Calculated properties

(10-10) rhombohedral Au2Sn3 surface (R-3c), t_film = 8.4 Å
functional: DFT-HSE06
calculated band gap: 0.00 eV

orthorhombic Ag6NiRh2Au3 (Cmmm)
functional: MVS
calculated band gap: 0.00 eV

monoclinic vanadia (P21/c)
functional: HSE06+D3(BJ)
calculated band gap: 3.61 eV
lab value: V2O5 (layered bulk V2O5, Pmmn): optical gap 2.35 eV (optical measurement from earlier literature)

(100) tetragonal CaNiCN surface (P4/nmm), t_film = 8.6 Å
functional: DFT (LDA)
calculated band gap: 0.00 eV

monoclinic FeTaNbO6 (Cm)
functional: PBEsol+DMFT
calculated band gap: 1.86 eV

NiCu4 (I4/mmm), (101) surface, 5.0 Å film
functional: DFT-HSE06
calculated band gap: 0.00 eV
lab value: bulk Cu0.8Ni0.2 (alloy): band gap 0 eV (metallic, no gap)

Ga3N2P (Cmc21)
functional: DFT-HSE06
calculated band gap: 2.90 eV

orthorhombic InGaAsSb (Pmm2)
functional: DFT-PBEsol
calculated band gap: 0.00 eV